{"compound": "SrFe2In3", "space_group": "Cmcm", "system": "Cu_Fe defect, 1 in 8", "method": "HSE", "remark": "not the ground state", "D(E) averaged from about 0.4 eV below to about 0.4 eV above EF [states/eV per atom]": 0.281, "spin polarisation near the Fermi level [%]": -20.67, "net magnetic moment of the simulation cell (spin only) [μB]": 20.5, "maximum local spin moment [μB]": 3.323}
{"compound": "Sr6Zn5Al", "space_group": "P2/m", "method": "optB88-vdW", "D(E) averaged from about 0.4 eV below to about 0.4 eV above EF [states/eV per atom]": 0.690}
{"compound": "V5Cr", "space_group": "Cmmm", "system": "(100) surface, 4.1 Å film", "method": "r²SCAN", "work function [eV]": 4.53}
{"compound": "Mn2Co3PtNi2", "space_group": "Cmmm", "method": "vdW-DF-cx", "magnetization M [μ_B/atom]": 1.45}
{"compound": "FeCo2Pt", "system": "(100) thin film, about 7 Å thick, with Ru for the outermost Fe", "method": "PBEsol+DMFT", "calculated bandgap [eV]": 0.00}
{"compound": "MgAu6", "space_group": "P4/mmm", "system": "neutral V_Au defect (8-fold site), 28-atom cell", "method": "HISS", "D(E) averaged from about 0.4 eV below to about 0.4 eV above EF [states/eV per atom]": 0.224}
{"compound": "CdTe", "space_group": "Pnma", "system": "(110) surface, 7.9 Å film", "method": "LDA", "valence band maximum below the vacuum level [eV]": 5.45, "measured": "CdTe (F-43m): ionisation energy = 5.8 eV ((110) face)"}
{"compound": "Ca2Cu3Ga", "space_group": "P63/mmc", "system": "(10-10) surface, 13.8 Å film", "method": "GGA-PBEsol", "D(E) averaged from about 0.2 eV below to about 0.2 eV above EF [states/eV per atom]": 0.472}